{"formula": "diamond (C)", "case": "under uniaxial strain of +1.6% in the [001] direction, other dimensions fixed", "xc": "GFN1-xTB (tight binding)", "hole mass (harmonic mean over directions) [m_e]": 0.425, "energy relative to the unstrained cell [meV/atom]": 4.669, "uniaxial stress, positive in tension [GPa]": 16.69, "measured": "unstrained C (diamond, Fd-3m): hole mass = 1.1 m_e (300 K)"}
{"formula": "MgZnO2", "sg": "No. 115", "case": "+0.8% isotropic strain within the (100) plane", "xc": "DFT-PBE", "hole mass (harmonic mean over directions) [m_e]": 0.800, "energy relative to the unstrained cell [meV/atom]": 0.928, "mean in-plane stress, positive in tension [GPa]": 1.705}
{"formula": "rock-salt SrS", "sg": "Fm-3m", "case": "+2.4% biaxial strain in the (001) plane", "xc": "GLLB-SC", "hole mass (harmonic mean over directions) [m_e]": 0.666}
{"formula": "Li2CN2", "sg": "No. 139", "case": "under uniaxial strain of +2% in the [001] direction, other dimensions fixed", "xc": "DFT-PBEsol", "hole mass (harmonic mean over directions) [m_e]": 1.128, "energy relative to the unstrained cell [meV/atom]": 1.789, "uniaxial stress, positive in tension [GPa]": 2.776}
{"formula": "GaAl2P2As", "sg": "No. 119", "xc": "DFT-PBEsol", "hole mass (harmonic mean over directions) [m_e]": 0.257, "shear modulus (Hill average) [GPa]": 45.39, "Young's modulus (Hill average) [GPa]": 114.7, "elastic constant C11 [GPa]": 150.8, "elastic constant C12 [GPa]": 31.80}
{"formula": "ScInN2", "sg": "P-4m2", "xc": "DFT-PBEsol", "hole mass (harmonic mean over directions) [m_e]": 1.104, "shear modulus (Hill average) [GPa]": 44.06, "Young's modulus (Hill average) [GPa]": 119.7, "elastic constant C11 [GPa]": 232.6, "elastic constant C12 [GPa]": 76.56}
{"formula": "wurtzite CuCl", "sg": "P63mc", "xc": "DFT-PBE", "hole mass (harmonic mean over directions) [m_e]": 0.903, "measured": "CuCl (F-43m): hole mass = 2 m_e (experimental value from a literature table)"}
{"formula": "fluorite CdF2", "sg": "Fm-3m", "case": "+2.4% biaxial strain in the (001) plane", "xc": "DFT-r2SCAN", "remark": "doubtful", "hole mass (harmonic mean over directions) [m_e]": 2.633}
{"formula": "Al3PAs2", "sg": "P3m1", "case": "-2% biaxial strain in the (10-10) plane", "xc": "DFT-PBEsol", "hole mass (harmonic mean over directions) [m_e]": 0.282, "energy relative to the unstrained cell [meV/atom]": 8.555, "mean in-plane stress, positive in tension [GPa]": -3.120}
{"formula": "Al3P2As", "sg": "No. 156", "xc": "DFT-PBE", "hole mass (harmonic mean over directions) [m_e]": 0.306}
{"formula": "BaAlGeH", "sg": "No. 156", "case": "+2% (0001) biaxial strain, out-of-plane dimension fixed", "xc": "DFT-PBEsol", "remark": "doubtful", "hole mass (harmonic mean over directions) [m_e]": 0.541}
{"formula": "ScAlN2", "sg": "R-3m", "xc": "r²SCAN+rVV10", "hole mass (harmonic mean over directions) [m_e]": 0.473}
{"formula": "Al2GaN3", "sg": "No. 139", "case": "at the lattice parameters of Sc2GaN3", "xc": "DFT-PBEsol", "hole mass (harmonic mean over directions) [m_e]": 0.746}
{"formula": "calcite CaCO3", "xc": "DFT-PBEsol", "hole mass (harmonic mean over directions) [m_e]": 2.452, "shear modulus (Hill average) [GPa]": 32.59, "Young's modulus (Hill average) [GPa]": 86.24, "elastic constant C11 [GPa]": 156.8, "elastic constant C12 [GPa]": 64.80, "elastic constant C13 [GPa]": 59.79, "measured": "shear modulus = 32 GPa (calcite), Young's modulus = 88.3 GPa (polycrystal, 298 K, pressed powder compact, extrapolated to zero porosity, four-point beam flexure), C11 = 144.5 GPa (calcite, single crystal, 298 K), C12 = 55.78 GPa (calcite, single crystal, 300 K), C13 = 53.4 GPa (calcite, single crystal, 298 K)"}
{"formula": "zinc-blende CdTe", "sg": "No. 216", "case": "-2.4% isotropic strain within the (001) plane", "xc": "DFT-r2SCAN", "hole mass (harmonic mean over directions) [m_e]": 0.206, "energy relative to the unstrained cell [meV/atom]": 5.430, "mean in-plane stress, positive in tension [GPa]": -1.044, "measured": "unstrained CdTe (F-43m): hole mass = 0.72 m_e"}
{"formula": "SrSe", "sg": "No. 225", "case": "at the lattice parameters of CaSe", "xc": "DFT (LDA)", "hole mass (harmonic mean over directions) [m_e]": 0.342}
{"formula": "Mg2TeSe", "sg": "Cm", "xc": "DFT (LDA)", "hole mass (harmonic mean over directions) [m_e]": 0.520, "energy of mixing from MgTe and MgSe in the P63mc structure [meV/atom]": 18.69}
{"formula": "GeSiC2", "sg": "No. 115", "xc": "mBJ+SOC", "hole mass (harmonic mean over directions) [m_e]": 0.442}
{"formula": "zinc-blende AlAs", "case": "-0.8% isotropic strain within the (111) plane", "xc": "DFT-r2SCAN", "hole mass (harmonic mean over directions) [m_e]": 0.272, "energy relative to the unstrained cell [meV/atom]": 1.619, "mean in-plane stress, positive in tension [GPa]": -1.428}
{"formula": "AlBN2", "sg": "No. 160", "xc": "DFT-PBEsol", "remark": "doubtful", "hole mass (harmonic mean over directions) [m_e]": 0.833}
{"formula": "KH", "sg": "No. 225", "xc": "r²SCAN+D3(BJ)", "hole mass (harmonic mean over directions) [m_e]": 1.242}
{"formula": "MgCN2", "sg": "No. 166", "xc": "BLYP", "hole mass (harmonic mean over directions) [m_e]": 1.268}
{"formula": "cubic BaCl2", "case": "at 4 gigapascals", "xc": "PBEsol+D3", "hole mass (harmonic mean over directions) [m_e]": 0.959}
{"formula": "InAl2P2As", "sg": "No. 156", "xc": "DFT-PBE", "hole mass (harmonic mean over directions) [m_e]": 0.245}